First-principles data

| Compound | Space group | Case | experiment | Theory | Calculated band-gap energy [eV] |
|---|---|---|---|---|---|
| alpha-AlF3 | R-3c | - | band gap 11.0 eV (approximate value) | DFT-LDA | 7.20 |
| NaMo3O9 | P6/mmm | - | - | r2SCAN meta-GGA | 0.00 |
| dipraseodymium trioxide (Pr2O3) | P-3m1 | - | band gap 3.9 eV (single crystal, optical absorption edge) | LAK | 0.60 |
| rock-salt silver monochloride | - | - | band gap 3.28 eV | r2SCAN+D4 | 1.42 |
| ordered CuGa0.5In0.5Se2 | I-4 | +1.2% isotropic strain within the (001) plane | - | r2SCAN meta-GGA | 0.28 |
| NiAl7 | P-6m2 | +1.5% isotropic strain within the (0001) plane | - | GGA-PBE | 0.00 |
| KH2PO3S | Cm | +1% isotropic strain within the (100) plane | - | rSCAN | 5.23 |
| Ta2NbN3 | P-62m | at 8 GPa | - | GGA-PBE | 0.00 |
| DyYN2 | P4/mmm | - | - | LAK | 0.00 |
| ordered GaTe0.5Se0.5 | P-6m2 | pressure: 2 GPa | GaTe0.5Se0.5 (alloy, monoclinic, C2/m): band gap 1.8 eV (nanostructure, photoluminescence) | HSE06@PBE | 0.74 |
| C | - | sheet, +1% biaxial strain in its plane | - | LDA (VWN) | 0.00 |
| ordered HfSe1.5Te0.5 | P2_1/m | - | - | DFT-LDA | 0.00 |
| Hg3SO6 | P3_121 | (0001) in-plane biaxial strain of +2.4%, no out-of-plane cell relaxation | - | r2SCAN+D3(BJ) | 0.72 |
| BiSbS3 | - | 2D sheet, fixed BiSbSe3 cell | - | HSE06 hybrid DFT | 1.11 |
| yttrium trialuminide (YAl3) | Fm-3m | - | - | WC | 0.00 |
| PbHf3Se8 | Cmmm | - | - | GGA-PBE | 0.00 |